Task: estimate the PBEsol result for trigonal ordered Sn0.2Si0.8C (No. 156) (ε_biax = -0.8% in the (0001) plane).
Answer: volume 11.2 Å³ per atom

Task: estimate the MACE-MPA-0 (machine-learned potential) result for monoclinic Al3La3N2O6 (No. 8) (under uniaxial strain of +1.5% in the [010] direction).
Answer: volume 15.5 Å³ per atom

Q: What does PBE+D3(BJ) give for trigonal GaIn3Te2Se2 (No. 156) (under uniaxial strain of +1.6% in the [11-20] direction)?
A: The volume is 31.3 Å³ per atom.

Q: What does PBE+D3(BJ) give for rhombohedral ordered AlTe0.5Se0.5 (No. 160)?
A: The volume is 27.4 Å³ per atom.

Task: estimate the PBEsol result for monoclinic AlGa2BN4 (No. 6).
Answer: volume 9.7 Å³ per atom

Task: estimate the LDA result for orthorhombic ordered PbS0.125Se0.875 (No. 47).
Answer: volume 27.8 Å³ per atom

Q: What does PBE+D3(BJ) give for tetragonal Sn3MgO4 (No. 99) (6 GPa)?
A: The volume is 15.0 Å³ per atom.

Task: estimate the rev-vdW-DF2 result for trigonal Pb2SbAsTe5 (No. 156).
Answer: volume 32.0 Å³ per atom

Q: What does rev-vdW-DF2 give for hexagonal SnZnS2 (No. 187)?
A: The volume is 27.6 Å³ per atom.

Task: estimate the GFN1-xTB (tight binding) result for monoclinic ordered In0.5Ga1.5O3 (No. 8) (ε_biax = +4.5% in the (010) plane).
Answer: volume 12.7 Å³ per atom

Task: estimate the PBE result for VCoAg (Imm2) (remark: doubtful).
Answer: volume 13.9 Å³ per atom

Task: estimate the PET-OMAD-S (machine-learned potential) result for Hg5Se4Te (I-4m2).
Answer: volume 30.0 Å³ per atom

Q: What does PET-OMat-S (machine-learned potential) give for HgPbSTe (P4/mmm) (at 1.5 GPa)?
A: The volume is 27.9 Å³ per atom.

Task: estimate the MACE-MPA-0 (machine-learned potential) result for orthorhombic TiHfPb2O6 (No. 44).
Answer: volume 13.8 Å³ per atom

Q: What does PBEsol give for TaNb2AsO10 (Pm)?
A: The volume is 13.2 Å³ per atom.

Task: estimate the r2SCAN+D3(BJ) result for WSSe (R3m).
Answer: volume 19.2 Å³ per atom

Q: What does rigid-ion Morse (force field) give for orthorhombic Ti2CaSrO6 (No. 63)?
A: The volume is 11.7 Å³ per atom.

Q: What does PBE give for monoclinic AlGaIn3Sb5 (No. 8) (under uniaxial strain of +0.5% in the [100] direction)?
A: The volume is 33.9 Å³ per atom.

Task: estimate the PBE result for monoclinic Ti3HfGe2Si6 (No. 3).
Answer: volume 15.2 Å³ per atom

Q: What does SCAN give for hexagonal Pd5La (No. 191)?
A: The volume is 18.2 Å³ per atom.
Measurements on Pd5La (P6/mmm) find a volume of 17.97 Å³/atom (diffraction).

Q: What does SevenNet-l3i5 (machine-learned potential) give for rhombohedral Sn2NiCu2Ag3 (No. 160) (8 GPa)?
A: The volume is 15.7 Å³ per atom.

Task: estimate the r2SCAN result for CsRbSr2Cl6 (Amm2) (-0.5% biaxial strain in the (001) plane).
Answer: volume 33.2 Å³ per atom

Q: What does PBE+D3 give for orthorhombic ordered Ga0.75Al0.25P (No. 38) (remark: doubtful: the cell isn't fully relaxed)?
A: The volume is 20.6 Å³ per atom.

Task: estimate the PET-OMAD-S+D3(BJ) (machine-learned potential) result for orthorhombic AsTaO4 (No. 65).
Answer: volume 11.9 Å³ per atom